According to PET-OMat-S (machine-learned potential), hafnium germanate (HfGeO4) (space group Cmmm, orthorhombic) has a bulk modulus of 206 GPa. As measured, HfGeO4 (I41/a) has a bulk modulus of 242 GPa (high-pressure angle-dispersive powder X-ray diffraction).
At the rev-vdW-DF2 level, InPbTe (space group R-3m, rhombohedral) (at a pressure of 1.5 GPa) shows a lattice constant a of 4.455 Å, a lattice constant c of 38.03 Å, a density of 6.854 g/cm³, a mean distance to the nearest neighbour of 2.885 Å, a shortest distance from Te to its first shell of neighbours of 2.893 Å and a longest distance from Te to its first shell of neighbours of 2.893 Å.
According to r2SCAN, Hf5B4N (space group R-3m, rhombohedral) has an energy of formation of -0.8 eV/atom.
At the CHGNet 0.3.0 (machine-learned potential) level, CoNiSi4 (space group P4/mmm, tetragonal) (at a pressure of 6 GPa) (remark: without LO-TO splitting) shows a top optical phonon of 295 cm-1.
At the LDA level, ZnCdPbO3 (space group P4mm, tetragonal) shows a density of states within about 0.4 eV of the Fermi level of 0.067 states/eV per atom.
At the r2SCAN level, ordered GeCd0.5Zn0.5O2 (space group Cm, monoclinic) shows a hole mass (harmonic mean over directions) of 0.961 m_e.
At the r2SCAN level, W2MoCrC4 (space group Pmm2) (Pmm2 order with 22% unlike pairs) shows a density of states within about 0.4 eV of the Fermi level of 0.219 states/eV per atom and an energy relative to the Pmm2 order with 44% unlike pairs of 0.147 meV/atom.
At the r2SCAN level, ordered Cs0.5Na0.5I (space group P-3m1, trigonal) shows a volume of 45 Å³/atom.
At the GW (G0W0 from PBE) level, ordered Hf0.5Zr0.5O2 (space group P-4m2, tetragonal) shows a calculated band gap of 5.9 eV.
According to PBE, ZrTa2Nb3N6 (space group C2/m) (at 4 GPa) has a lattice constant a of 13.63 Å, a lattice constant b of 3.126 Å, a lattice constant c of 6.272 Å, a density of 10.39 g/cm³, a mean distance to the nearest neighbour of 2.192 Å and a shortest distance from Ta to its first shell of neighbours of 2.179 Å.
According to r2SCAN, ordered Ge0.25Si0.75O2 (space group Immm, orthorhombic) (+6.75% shear deformation between [010] and [100]) (remark: without LO-TO splitting) has a top optical phonon of 945 cm-1.
At the PBE+D3(BJ) level, MoReS4 (space group P-3m1, trigonal) (at a pressure of 1 GPa) shows a volume of 17 Å³/atom.
At the TPSS level, rock-salt nickel oxide (under biaxial strain of +0.75% in the (001) plane) (remark: not the ground state) shows a density of states within about 0.2 eV of the Fermi level of 0.253 states/eV per atom, a mean Fermi velocity of 2.455 10⁵ m/s, a spin polarisation near the Fermi level of 17.45 % and a largest spin moment on one atom of 1.608 μB. In the lab, unstrained NiO (rock salt, Fm-3m) shows an ordered moment of 2 μB (for Ni).
According to PBEsol, TiWCu6 (space group Pmm2) has a density of states within about 0.2 eV of the Fermi level of 0.396 states/eV per atom.
According to LDA, SnSi5 (space group P3m1, trigonal) (under biaxial strain of -1.2% in the (0001) plane) (remark: without LO-TO splitting) has a top optical phonon of 496 cm-1.
According to MACE-MPA-0 (machine-learned potential), magnesium plumbide (Mg2Pb) (space group Fm-3m, cubic) has a shear modulus (Hill average) of 14.02 GPa, a Young's modulus (Hill average) of 36.80 GPa, an elastic constant C11 of 47.61 GPa, an elastic constant C12 of 25.12 GPa, an elastic constant C44 of 16.26 GPa and a Poisson's ratio (Hill average) of 0.312. Experiment gives it a shear modulus of 28.4 GPa (Voigt average from measured stiffnesses), a Young's modulus of 68.2 GPa, a C11 of 71.7 GPa, a C12 of 22.1 GPa, a C44 of 30.9 GPa and a Poisson's ratio of 0.21.